NbVMo in P3m1, No. 156 was studied in SevenNet-l3i5 (machine-learned potential), where its elastic stiffness coefficient c44 equals 32.89 GPa, its Hill-averaged Poisson ratio equals 0.427, its polycrystalline longitudinal sound velocity equals 5.438 km/s, its shear sound speed (polycrystalline) equals 1.937 km/s and its elastic Debye temperature θ_D equals 261.7 K. Experimentally, NbVMo (alloy, Im-3m) has a Poisson's ratio of 0.375 (Hill average of constants from in-situ neutron diffraction).

AuPd₂Zn in P4/mmm, No. 123 was studied in PET-OMAD-S (machine-learned potential), where its elastic stiffness coefficient c44 equals 94.30 GPa, its Hill-averaged Poisson ratio equals 0.353, its polycrystalline longitudinal sound velocity equals 4.244 km/s, its shear sound speed (polycrystalline) equals 2.024 km/s and its elastic Debye temperature θ_D equals 276.0 K.

Within DFT-PBEsol, CuBS₂ in I4̄2d, No. 122 is found to have an elastic stiffness coefficient c44 of 84.31 GPa, a highest Γ-point phonon frequency of the simulation cell of 658.1 cm-1, a Hill-averaged Poisson ratio of 0.275, a polycrystalline longitudinal sound velocity of 7.215 km/s, a shear sound speed (polycrystalline) of 4.018 km/s and an elastic Debye temperature θ_D of 555.6 K.

Within PET-OMat-S (machine-learned potential), SrPd₂P₂ in P4/mmm, No. 123 is found to have an elastic stiffness coefficient c44 of 30.46 GPa, a Hill-averaged Poisson ratio of 0.305, a polycrystalline longitudinal sound velocity of 4.683 km/s, a shear sound speed (polycrystalline) of 2.479 km/s and an elastic Debye temperature θ_D of 314.0 K. As measured, SrPd2P2 (I4/mmm) has a Debye temperature of 302 K (single crystal, calorimetric, relaxation calorimetry).

Within PET-OMat-S+D3(BJ) (machine-learned potential), Na₃Ag₃As₂ in R3̄m, No. 166 is found to have an elastic stiffness coefficient c44 of 10.43 GPa, a highest Γ-point phonon frequency of the simulation cell of 263.6 cm-1, a Hill-averaged Poisson ratio of 0.339, a polycrystalline longitudinal sound velocity of 3.284 km/s, a shear sound speed (polycrystalline) of 1.620 km/s and an elastic Debye temperature θ_D of 192.5 K.

Fr2NbOF5 in I4mm was studied in PET-MAD-S 1.6 (machine-learned potential), where its elastic stiffness coefficient c44 equals 1.78 GPa, its Hill-averaged Poisson ratio equals 0.336, its polycrystalline longitudinal sound velocity equals 1.767 km/s, its shear sound speed (polycrystalline) equals 0.878 km/s and its elastic Debye temperature θ_D equals 101.8 K.

Within PET-OMAD-S (machine-learned potential), InB4PAs4 in I-4 is found to have an elastic stiffness coefficient c44 of 100.5 GPa, a highest Γ-point phonon frequency of the simulation cell of 675.2 cm-1, a Hill-averaged Poisson ratio of 0.216, a Vickers hardness (empirical model) of 12.28 GPa, a polycrystalline longitudinal sound velocity of 6.506 km/s and a shear sound speed (polycrystalline) of 3.914 km/s.

SrAgSi₃ in I4mm, No. 107 was studied in PET-OMAD-S (machine-learned potential), where its elastic stiffness coefficient c44 equals 42.71 GPa, its Hill-averaged Poisson ratio equals 0.307, its polycrystalline longitudinal sound velocity equals 5.068 km/s, its shear sound speed (polycrystalline) equals 2.676 km/s and its elastic Debye temperature θ_D equals 331.9 K.

Within PET-OMat-S (machine-learned potential), Ta₃ZrW₂ in P4/mmm, No. 123 is found to have an elastic stiffness coefficient c44 of 42.07 GPa, a Hill-averaged Poisson ratio of 0.373, a polycrystalline longitudinal sound velocity of 3.955 km/s, a shear sound speed (polycrystalline) of 1.778 km/s and an elastic Debye temperature θ_D of 226.8 K.

InAl4N2P3 in R3m was studied in DFT (LDA), where its elastic stiffness coefficient c44 equals 43.09 GPa, its Hill-averaged Poisson ratio equals 0.300, its Vickers hardness (empirical model) equals 7.372 GPa, its polycrystalline longitudinal sound velocity equals 7.095 km/s, its shear sound speed (polycrystalline) equals 3.789 km/s and its elastic Debye temperature θ_D equals 492.2 K.

Within PET-OMAD-S (machine-learned potential), ZrV5N6 in P-3m1 is found to have an elastic stiffness coefficient c44 of 174.1 GPa, a Hill-averaged Poisson ratio of 0.316, a polycrystalline longitudinal sound velocity of 8.277 km/s, a shear sound speed (polycrystalline) of 4.290 km/s and an elastic Debye temperature θ_D of 688.1 K.

Within PET-MAD-S 1.6 (machine-learned potential), ScInN2 in I41/amd is found to have an elastic stiffness coefficient c44 of 143.0 GPa, a Hill-averaged Poisson ratio of 0.246, a polycrystalline longitudinal sound velocity of 7.356 km/s, a shear sound speed (polycrystalline) of 4.271 km/s and an elastic Debye temperature θ_D of 617.3 K.

CdHg₂ZnTe₄ in P3m1, No. 156 was studied in PET-OMat-S+D3(BJ) (machine-learned potential), where its elastic stiffness coefficient c44 equals 11.58 GPa, its Hill-averaged Poisson ratio equals 0.353, its polycrystalline longitudinal sound velocity equals 2.929 km/s, its shear sound speed (polycrystalline) equals 1.395 km/s and its elastic Debye temperature θ_D equals 145.2 K.

Within DFT-PBEsol, LiYC in F4̄3m, No. 216 is found to have an elastic stiffness coefficient c44 of 24.77 GPa, a Hill-averaged Poisson ratio of 0.304, a polycrystalline longitudinal sound velocity of 6.143 km/s, a shear sound speed (polycrystalline) of 3.257 km/s and an elastic Debye temperature θ_D of 440.5 K.

AgAl₃P₂Te₂ in P4̄m2, No. 115 was studied in PET-MAD-S 1.6 (machine-learned potential), where its elastic stiffness coefficient c44 equals 26.17 GPa, its Hill-averaged Poisson ratio equals 0.315, its polycrystalline longitudinal sound velocity equals 4.733 km/s, its shear sound speed (polycrystalline) equals 2.458 km/s and its elastic Debye temperature θ_D equals 279.4 K.

ScCuOTe in P4/nmm, No. 129 was studied in PET-OMAD-S (machine-learned potential), where its elastic stiffness coefficient c44 equals 6.32 GPa, its Hill-averaged Poisson ratio equals 0.399, its polycrystalline longitudinal sound velocity equals 4.219 km/s, its shear sound speed (polycrystalline) equals 1.729 km/s and its elastic Debye temperature θ_D equals 228.7 K.

Zn₇S₆Se in R3m, No. 160 was studied in Stillinger-Weber (force field), where its elastic stiffness coefficient c44 equals 23.92 GPa, its Hill-averaged Poisson ratio equals 0.359, its polycrystalline longitudinal sound velocity equals 5.202 km/s, its shear sound speed (polycrystalline) equals 2.443 km/s and its elastic Debye temperature θ_D equals 300.4 K.

BaRhAu₂ in R3̄m, No. 166 was studied in MACE-MPA-0 (machine-learned potential), where its elastic stiffness coefficient c44 equals 8.03 GPa and its Hill-averaged Poisson ratio equals 0.339.

Cd₃ZnS₂Te₂ in R3m, No. 160 was studied in Stillinger-Weber (force field), where its elastic stiffness coefficient c44 equals 26.13 GPa, its Hill-averaged Poisson ratio equals 0.282, its polycrystalline longitudinal sound velocity equals 4.094 km/s, its shear sound speed (polycrystalline) equals 2.255 km/s and its elastic Debye temperature θ_D equals 247.0 K.

GaAl₅N₆ in P31m, No. 157 was studied in PET-OMAD-S (machine-learned potential), where its elastic stiffness coefficient c44 equals 100.5 GPa, its Hill-averaged Poisson ratio equals 0.255, its Vickers hardness (empirical model) equals 17.01 GPa, its polycrystalline longitudinal sound velocity equals 9.539 km/s, its shear sound speed (polycrystalline) equals 5.473 km/s and its elastic Debye temperature θ_D equals 823.4 K.

TaMnFeSn in F4̄3m, No. 216 was studied in hybrid DFT (HSE06), where its elastic stiffness coefficient c44 equals 155.9 GPa, its Hill-averaged Poisson ratio equals 0.234, its polycrystalline longitudinal sound velocity equals 5.995 km/s, its shear sound speed (polycrystalline) equals 3.532 km/s and its elastic Debye temperature θ_D equals 483.6 K.

Within DFT-PBEsol, TiVMoRu in F4̄3m, No. 216 is found to have an elastic stiffness coefficient c44 of 78.57 GPa, a polarization-averaged intraband plasma energy of 5.996 eV, a (ρλ)_avg over directions of 7.464 10⁻¹⁶ Ω m², a Hill-averaged Poisson ratio of 0.316, a polycrystalline longitudinal sound velocity of 6.487 km/s and a shear sound speed (polycrystalline) of 3.365 km/s.

AgZrRuRh in F-43m was studied in HSEsol, where its elastic stiffness coefficient c44 equals 83.81 GPa and its Hill-averaged Poisson ratio equals 0.373.

Within PET-OMat-S (machine-learned potential), Y₂Ga₂Se in R3̄m, No. 166 is found to have an elastic stiffness coefficient c44 of 55.48 GPa, a Hill-averaged Poisson ratio of 0.205, a polycrystalline longitudinal sound velocity of 4.762 km/s, a shear sound speed (polycrystalline) of 2.900 km/s and an elastic Debye temperature θ_D of 337.6 K.